[r2SCAN+U] LaYCo2O6 (Pmc21): volume = 10.7 Å³/atom
[r2SCAN+rVV10] RbSnSbSe3 (P21/m): volume = 32.2 Å³/atom
[r²SCAN] monoclinic YRhF7 (P2_1/c): volume = 13.9 Å³/atom
[r²SCAN] tetragonal Ni4Pt4Cu5 (I4/m): volume = 12.5 Å³/atom
[r²SCAN] orthorhombic ZrNiAs (Pnma): volume = 15.3 Å³/atom
[r2SCAN+rVV10] monoclinic ReCl2F6 (Pc): volume = 17.8 Å³/atom
[r²SCAN] tetragonal Ta4SiB (P4/mcc): volume = 14.8 Å³/atom
[r²SCAN] orthorhombic Er3CrS6 (Pnnm): volume = 19.5 Å³/atom [lab value: volume = 19.48 Å³/atom (293 K, diffraction)]
[r2SCAN+U] orthorhombic Bi2NiRuO8 (Cmmm): volume = 12.2 Å³/atom
[r2SCAN+rVV10] rhombohedral Rb3Tl3CaCl8 (R-3m): volume = 35.0 Å³/atom
[r2SCAN+rVV10] tetragonal NaZn2AlTe4 (I-42m): volume = 30.8 Å³/atom
[r²SCAN] KTlCdF4 (I4mm): volume = 18.4 Å³/atom
[r²SCAN] Au4Ge2Bi3 (P-1): volume = 22.9 Å³/atom
[r²SCAN] rhombohedral Sc4PdZn2Ga (R-3m): volume = 18.3 Å³/atom
[r²SCAN] orthorhombic Y2AuSn (Amm2): volume = 26.0 Å³/atom
[r²SCAN] orthorhombic SrPd (Pnma): volume = 27.2 Å³/atom
[r²SCAN] tetragonal Pt6AuZn (P4/mmm): volume = 15.3 Å³/atom
[r²SCAN] Gd2W4O15 (P-1): volume = 14.9 Å³/atom
[r²SCAN] orthorhombic Zr3PtC (Imma): volume = 18.0 Å³/atom
[r²SCAN] Na16Ba6N (Im-3m): volume = 41.9 Å³/atom
[r²SCAN] tetragonal Ag4PdF5 (I4/m): volume = 14.7 Å³/atom
[r²SCAN] Sc2Rh (Fd-3m): volume = 19.3 Å³/atom
[r²SCAN] tetragonal Zr4RhAg (P4/mmm): volume = 20.4 Å³/atom
[r²SCAN] hexagonal SrIn6Sn4 (P-6m2): volume = 29.1 Å³/atom
[r²SCAN] monoclinic AgZnAl2 (P2/m): volume = 15.9 Å³/atom
[r2SCAN+rVV10] cubic LiAu3TiTe4 (P-43m): volume = 27.8 Å³/atom
[r2SCAN+U] triclinic Mg2FeO3 (P-1): volume = 9.6 Å³/atom
[r²SCAN] hexagonal HfNi3 (P6_3/mmc): volume = 12.6 Å³/atom
[r2SCAN+rVV10] hexagonal Nb2Se3S (P-6m2): volume = 21.9 Å³/atom
[r2SCAN+U+rVV10] orthorhombic Cs3Cu2Cl7 (Ccce): volume = 28.4 Å³/atom
[r²SCAN] BaLaON (Pmc21): volume = 23.5 Å³/atom
[r²SCAN] orthorhombic Ni6RhCu (Fmmm): volume = 11.1 Å³/atom